Simulation summary

r2SCAN+U and HSE06 predicts that VPO4 in Pnma has a static dielectric constant of 7.7.

r2SCAN and r2SCAN+rVV10 gives Hf3ZrS8 in R-3m a static dielectric constant of 26.6.

r2SCAN meta-GGA gives BaLa2Ti3O10 in Cmcm a static dielectric constant of 76.6.

r2SCAN meta-GGA predicts that HfTiO4 in P-1 has a static dielectric constant of 24.3. Experiment gives HfTiO4 (alloy, Pbcn) a static permittivity of 33 (293 K, dielectric measurement at 1 kHz).

r2SCAN and r2SCAN+rVV10 gives Ba6AsP3 in R3 a static dielectric constant of 13.6.

r2SCAN meta-GGA predicts that Al9Si2O16(BO3) in Cm has a static dielectric constant of 6.7.

r2SCAN meta-GGA gives MgZnPtO4 in Imma a static dielectric constant of 9.4.

r2SCAN and r2SCAN+rVV10 predicts that Ba2Ca2As2O in I4/mmm has a static dielectric constant of 20.3.

r2SCAN and HSE06 predicts that GdO2 in C2/m has a static dielectric constant of 13.4.

r2SCAN and r2SCAN+rVV10 gives GaPSe4 in P2_1/c a static dielectric constant of 7.7.

r2SCAN meta-GGA predicts that MgZn7O8 in Cm has a static dielectric constant of 8.5.

r2SCAN meta-GGA gives Pb2O(SeO4) in C2/m a static dielectric constant of 25.7.